Simulation summary

| Compound | Symmetry | System | Theory | Calculated smallest direct gap [eV] | measured |
|---|---|---|---|---|---|
| ordered Ge0.75Si0.25(001) surface | P21/m | hydrogen-terminated film, 13.0 Å thick | r2SCAN+rVV10 | 0.760 | - |
| K2BeO2(010) surface | P21/c | film thickness 5.7 Å | hybrid DFT (HSE06) | 2.940 | - |
| SrAgBi(010) surface | Pnma | film thickness 9.9 Å | hybrid DFT (HSE06) | 0.195 | - |
| CuPt-ordered Ga2PAs | R3m | (11-20) surface, 5.9 Å film | HSEsol | 1.160 | GaP0.5As0.5 (alloy, F-43m): smallest direct gap 2.04 eV (polycrystal, 1e+17 carriers per cm³, 300 K, electroreflectance) |
| InGaSSe | P3m1 | sheet, 2 layers | rVV10 | 0.806 | - |
| Sr2AlGeAs(100) surface | P21/m | film thickness 14.6 Å | GW (G0W0@r2SCAN) | 0.982 | - |
| RbTlS(11-20) surface | P3m1 | film thickness 10.7 Å | HISS | 2.456 | - |
| RhTaO4(001) surface | P2/c | film thickness 5.1 Å | HSE12s | 2.809 | - |
| Hf2ZrSnS8 | Pm | isolated sheet, number of layers: 2 | HSE03 | 2.036 | - |
| SrScCuSeTe2 | Cmcm | (110) surface, 11.9 Å film | hybrid DFT (HSE06) | 1.711 | - |
| LaCoN3 | C2/m | - | hybrid DFT (HSE06) | 1.829 | - |
| BaAlSnH | P3m1 | (11-20) surface, 9.1 Å film | hybrid DFT (HSE06) | 0.928 | - |
| KCNS | - | thin (010)-oriented layer, about 13 Å thick, with oxygen in place of the outermost sulfur | HSE06@PBE | 5.327 | - |
| ZnGeN2 | I-42d | (110) surface, 4.8 Å film | SOGGA | 1.436 | bulk ZnGeN2 (Pna21): band gap 3.2 eV (powder, diffuse reflectance at room temperature) |
| NaAlSe2(100) surface | I4/mcm | film thickness 11.3 Å | HISS | 3.760 | - |
| CdAl4Sb4S | R3m | (11-20) surface, 6.5 Å film | hybrid DFT (HSE06) | 0.905 | - |